First-principles data

MgAu2TiGe2(11-20) surface (R3m), thickness t = 6.4 Å by PBEsol -> electron affinity 4.4 eV
Al4GeO8(001) surface (C2/m), thickness t = 22.8 Å by LAK -> calculated min. direct gap 2.988 eV
3R-MoS2 by LDA -> average electron effective mass 0.60 m_e [expt.: MoS2 (P63/mmc): electron mass 0.85 m_e (approximate, electron-doped surface layer, density of order 1e13 cm-2, ARPES)]
V2AlO4 (I41/amd) by PBE -> a-axis length 5.842 angstrom, c-axis length 8.318 angstrom
Ga3Al2P2As3(11-20) surface (R3m), thickness t = 6.0 Å by PBE -> electron affinity 4.9 eV
LaTiSi2 (Pmc21) by PET-MAD-S 1.6 (machine-learned potential) -> Voigt–Reuss–Hill shear modulus 40.28 GPa, aggregate Young's modulus Y (VRH) 102.6 GPa
cubic AlP(110) surface, thickness t = 15.6 Å by HSE06 -> ionization potential 6.3 eV
Sc2AlN3(001) surface (Cmcm), thickness t = 4.3 Å by LAK -> electron affinity 1.9 eV
W2S3Se (P2/m), 2D sheet, layer count 1 by PBE+D3(BJ) -> average distance from each atom to its closest neighbor 2.429 angstrom, thickness between the outermost atoms 3.311 angstrom, a-axis length 3.189 angstrom, unit-cell parameter b 5.517 angstrom
Pd (Fm-3m), substitutional Ag atom, 1 out of 27 by RPBE (remark: doubtful: it includes the strain energy of another functional's geometry) -> substitutional energy -0.1 eV
Sr2HfZrS2O4 (I4/m) by LDA -> average electron effective mass 0.57 m_e
SiO2 (C2221) by r2SCAN -> volume 15 Å^3/atom [expt.: volume 15.08 Å³/atom (diffraction)]